Computed values

iron (Fm-3m) was studied in DFT-r2SCAN (remark: doubtful), where its volume equals 9.9 Å³ per atom. When Fe (Fm-3m) is measured, the volume is 11.58 Å³/atom (diffraction).

SnPb2Se2Te (I4/mmm) was studied in DFT (LDA), where its volume equals 28.2 Å³ per atom.

Within PET-MAD-S 1.6 (machine-learned potential), SnSiGe2 (I212121) is found to have a volume of 25.0 Å³ per atom.

Al6P2NAs3 (P31m) was studied in GFN1-xTB (tight binding), where its volume equals 19.6 Å³ per atom.

Within SevenNet-0 (machine-learned potential), CrB-type vanadium monoboride is found to have a volume of 9.1 Å³ per atom. Experiment gives it a volume of 9.16 Å³/atom (295 K, diffraction).

Sn3SiGe8 (P31m) was studied in GFN1-xTB (tight binding), where its volume equals 25.9 Å³ per atom.

lead(II) oxide (P4/nmm) was studied in rVV10, where its volume equals 20.8 Å³ per atom. Experimentally, it has a volume of 19.84 Å³/atom (diffraction).

zinc-blende BeSe (F-43m) was studied in MACE-MPA-0 (machine-learned potential), where its volume equals 17.8 Å³ per atom.